How well do first-principles methods describe C5H11MnNO6 (Cc)?

### Volume
| source | value | notes |
|---|---|---|
| r2SCAN+U+rVV10 | 9.21 Å³/atom | calculated |
| expt. | 9.50 Å³/atom | diffraction |
| expt. | 9.50 Å³/atom | diffraction |
| expt. | 9.51 Å³/atom | 185 K, diffraction |

### Néel temperature
| source | value | notes |
|---|---|---|
| r2SCAN+U+rVV10 | 9.3 K | calculated |
| expt. | 8.5 K | roughly, by magnetometry |